DFT results

indium monoarsenide (InAs), under uniaxial strain of -1% in the [001] direction; r²SCAN; energy relative to the unstrained structure 0.435 meV atom⁻¹; σ (uniaxial, tension positive) -0.490 GPa
tetragonal BaTiO3 (P4mm), +1% biaxial strain in the (001) plane; rigid-ion Morse (force field) (remark: doubtful); min. optical phonon freq. at Γ (imag. as negative) 188.7 cm-1
Ge<sub>2</sub>Si<sub>5</sub>C (Pmm2), strained +1.8% in shear between [010] and [001]; rev-vdW-DF2; density of states within about 0.2 eV of the Fermi energy 0.035 states/eV per atom
RhPtCu<sub>2</sub> (P4/mmm); GGA-PBEsol; mass per unit volume 13.69 g/cm3; average nearest-neighbor distance ⟨d<sub>NN</sub>⟩ 2.551 Å; lattice parameter a 2.996 Å; unit cell dimension c 5.743 Å; average distance from the Cu site to its 14 nearest neighbors 2.729 Å
La<sub>2</sub>GeBr<sub>2</sub> (R-3m); DFT-LDA (remark: doubtful); hole eff. mass (directional harmonic avg.) 0.788 m_e
Ti<sub>2</sub>Ni<sub>2</sub>GeSi (P2<sub>1</sub>/m), ε<sub>biax</sub> = -1% in the (010) plane; PET-OMat-S (machine-learned potential); mean atomic volume 13.5 A^3/atom
NiSn (Pnma), under uniaxial strain of -0.75% in the [001] direction; GGA-PBEsol (remark: without LO-TO splitting); highest-frequency Γ mode without LO–TO splitting 222 cm-1
rhombohedral arsenic; PET-OMAD-S (machine-learned potential); mean atomic volume 20.7 A^3/atom; vs observed: volume = 21.53 Å³/atom (diffraction)
Ge<sub>2</sub>SSe (R-3m); GGA-PBE; elastic constant C<sub>44</sub> 62.53 GPa; Poisson's ratio ν<sub>H</sub> in the Hill approximation 0.195; polycrystalline longitudinal sound velocity 4.989 km/s; transverse sound velocity v<sub>t</sub> of the polycrystalline aggregate 3.071 km/s; Debye temperature derived from elastic moduli 362.9 K
NaCoF4 (Cmmm), -1.5% biaxial strain in the (001) plane; GGA-PBEsol; lattice parameter a 6.788 Å; cell length b 7.021 Å; unit cell dimension c 3.153 Å; mass per unit volume 3.490 g/cm3; average nearest-neighbor distance ⟨d<sub>NN</sub>⟩ 1.951 Å; d<sub>min</sub>(F–first shell) 1.820 Å
hcp elemental cadmium; vdW-DF-cx; mean atomic volume 21.1 A^3/atom; vs observed: volume = 21.59 Å³/atom (diffraction)
Ba<sub>2</sub>WO<sub>5</sub> (Pnma); GGA-PBE; mean atomic volume 16.0 A^3/atom